{"compound": "α-ZrSi", "method": "PBEsol", "remark": "doubtful: it includes the strain energy of another functional's geometry", "enthalpy of formation [eV atom⁻¹]": -1.04, "observed": "formation enthalpy -37 kcal/mol (FeB type, 298 K)"}
{"compound": "Ga2Al2SiO8", "space_group": "C2/m", "system": "(001) surface, 15.0 Å film", "method": "PBE", "surface formation energy [J m-2]": 1.49}
{"compound": "pyrite-type ZnSe2", "system": "neutral vacant Zn site (Va_Zn), 24-atom host supercell", "method": "PBEsol", "mean radial shift ⟨Δr⟩ of the defect's first neighbours (negative if inward) [Å]": -0.031, "maximum host-atom displacement [Å]": 0.057}
{"compound": "HfZrTi2O8", "space_group": "Imm2", "system": "Al substituting for Ti (site 2 of 2), 16.7% Al", "method": "mBJ", "remark": "doubtful: a missing or small moment may come from starting with too little spin, or none", "calculated widest band gap in the vicinity of the Fermi level [eV]": 3.260}
{"compound": "In2ScYN4", "space_group": "R-3m, No. 166", "system": "Ga substituting for Sc (Ga_Sc), substituted fraction x = 1/4", "method": "PBEsol", "ΔE_sub [eV]": 4.33}
{"compound": "Fe3Pt3Pd2Ni4", "space_group": "Pmm2", "system": "Mn substituting for Ni (site 4 of 4), 25% Mn", "method": "PBEsol", "density of states within about 0.4 eV of the Fermi energy [states/eV per atom]": 0.952, "degree of spin polarisation around E_F [%]": -44.93, "cell spin magnetic moment [μB]": 16.71, "highest spin magnetic moment among all atomic sites [μB]": 3.492}
{"compound": "BiNa2SbO4", "space_group": "C2, No. 5", "system": "(100) face, slab thickness = 11.8 Å", "method": "MACE-MPA-0 (machine-learned potential)", "surface formation energy [J m-2]": 0.44}
{"compound": "ZnNaSb", "space_group": "P4/nmm, No. 129", "method": "CHGNet 0.3.0 (machine-learned potential)", "cell volume per atom [Å³/atom]": 25.5, "observed": "volume 24.61 Å³/atom (diffraction)"}
{"compound": "m-HfO2", "system": "Nb substituting for Hf (Nb_Hf), 12.5% Nb-doped", "method": "PBE", "cell spin magnetic moment [μB]": 0.999, "highest spin magnetic moment among all atomic sites [μB]": 0.698}
{"compound": "NiLiO6I", "space_group": "P312, No. 149", "method": "PBE", "lattice parameter a [Å]": 4.969, "lattice parameter c [Å]": 4.825, "density ρ [g/cm3]": 4.644, "mean nearest-neighbour distance [Å]": 1.936, "min. internuclear distance [Å]": 1.892}
{"compound": "Sn2ZnMgO6", "space_group": "R3, No. 146", "system": "neutral H in an interstitial position (H_i), 40-atom simulation cell, with respect to the elemental phases", "method": "MACE-MPA-0 (machine-learned potential)", "formation enthalpy [eV]": 0.09}
{"compound": "PbCdSSe", "space_group": "R3m, No. 160", "system": "(11-20) face, slab thickness = 4.1 Å", "method": "PBE", "surface formation energy [J m-2]": 0.23}
{"compound": "Be", "space_group": "P6_3/mmc, No. 194", "system": "(11-20) face, slab thickness = 10.2 Å", "method": "PBEsol", "remark": "doubtful: it includes the strain energy of another functional's geometry", "surface formation energy [J m-2]": 2.27, "observed": "Be (hcp, P63/mmc): mean surface energy 1 J/m²"}
{"compound": "SnSi2CGe2", "space_group": "P3m1, No. 156", "system": "(11-20) face, slab thickness = 3.8 Å", "method": "PBEsol", "surface formation energy [J m-2]": 0.93}
{"compound": "AuK3Si3Ge", "space_group": "Pmn2_1, No. 31", "method": "PBEsol", "conduction-band effective mass [m_0]": 0.63}
{"compound": "LaCu2Sn2", "space_group": "P4/nmm", "system": "(100) surface, 9.0 Å film", "method": "r2SCAN", "WF [eV]": 4.11}
{"compound": "SnSiGe2", "space_group": "R3m, No. 160", "system": "(11-20) face, 8.2-Å-thick slab passivated with hydrogen", "method": "PBE", "remark": "doubtful: it includes the strain energy of another functional's geometry", "excess energy per unit surface area vs. the bulk and free H2 molecules [J m-2]": 0.213}
{"compound": "stishovite (SiO2)", "space_group": "P4_2/mnm, No. 136", "system": "(100) face, slab thickness = 8.4 Å", "method": "HSE06@PBE", "calculated smallest direct gap [eV]": 6.546, "observed": "bulk SiO2 (P42/mnm): optical gap 8.75 eV (single crystal, 290 K, optical absorption threshold)"}
{"compound": "Al3PAs2", "space_group": "Cc, No. 9", "system": "neutral vacant As site (Va_As) (site 1 of 2), 36-atom host supercell", "method": "HSEsol", "calculated widest band gap in the vicinity of the Fermi level [eV]": 1.298, "calculated E_gap (HOMO-LUMO) [eV]": 0.000}
{"compound": "B2 YMg", "space_group": "Pm-3m, No. 221", "system": "La substituting for Y (La_Y), substituted fraction x = 1/16", "method": "LDA", "remark": "doubtful: it includes the strain energy of another functional's geometry", "ΔE_sub [eV]": 0.03}
{"compound": "TiFe6Ge6", "space_group": "P6/mmm", "system": "Si substituting for Ge (site 1 of 3), 16.7% Si", "method": "PBEsol", "density of states within about 0.4 eV of the Fermi energy [states/eV per atom]": 0.958, "degree of spin polarisation around E_F [%]": -30.72, "cell spin magnetic moment [μB]": 8.751, "highest spin magnetic moment among all atomic sites [μB]": 1.486}
{"compound": "purple plague (AuAl2)", "method": "EAM (force field)", "cell volume per atom [Å³/atom]": 19.9, "observed": "volume 18.00 Å³/atom (diffraction)"}
{"compound": "MnNa5O4", "space_group": "Pmn2_1, No. 31", "method": "PBE", "lattice parameter a [Å]": 7.850, "cell length b [Å]": 6.068, "lattice parameter c [Å]": 5.881}
{"compound": "GaAl3P2As2", "space_group": "Pm, No. 6", "method": "vdW-DF", "mixing energy relative to Al2PAs and Ga2PAs in the Pmc21 structure [meV/atom]": 1.340}
{"compound": "SiWO4", "space_group": "Cmmm", "system": "(100) surface, 6.4 Å film", "method": "LDA", "WF [eV]": 5.23}
{"compound": "SnNaSb", "space_group": "P6_3mc, No. 186", "system": "(10-10) face, slab thickness = 3.7 Å", "method": "HSE06", "IP [eV]": 4.92}
{"compound": "H16As3PF4", "space_group": "Cm, No. 8", "method": "r²SCAN+D3(BJ)-ATM", "remark": "doubtful", "orientationally averaged effective hole mass (harmonic average) [m_0]": 4.493}
{"compound": "Zr3Hf2SiCN3", "space_group": "Imm2, No. 44", "method": "PET-MAD-S 1.6 (machine-learned potential)", "Voigt–Reuss–Hill shear modulus [GPa]": 126.8, "polycrystalline Young's modulus (Hill) [GPa]": 311.8, "largest normal-mode wavenumber at the simulation cell's Brillouin-zone center [1/cm]": 582.4, "Poisson's ratio ν_H in the Hill approximation": 0.230, "v_L (polycrystal) [km s⁻¹]": 6.439, "S-wave velocity of the polycrystalline material [km s⁻¹]": 3.815}
{"compound": "Ga3LiNa2S3Se3", "space_group": "P31m, No. 157", "system": "(10-10) face, slab thickness = 16.7 Å", "method": "PBEsol", "remark": "doubtful: it includes the strain energy of another functional's geometry", "surface formation energy [J m-2]": 0.09}
{"compound": "CrVO2Cl2", "system": "freestanding sheet", "method": "PBEsol", "lattice parameter a [Å]": 3.195, "cell length b [Å]": 3.809, "mean nearest-neighbour distance [Å]": 2.082, "separation of the outermost nuclei along the surface normal [Å]": 5.111, "average distance from V to its 4 nearest neighbors [Å]": 2.004}
{"compound": "Zn3Hg2S4Se", "space_group": "R3m, No. 160", "system": "(11-20) face, slab thickness = 5.9 Å", "method": "HSE06", "calculated smallest direct gap [eV]": 2.649}
{"compound": "MoWS4", "space_group": "C2/m, No. 12", "system": "freestanding sheet, 4-layer stack", "method": "PBE", "IP [eV]": 5.22}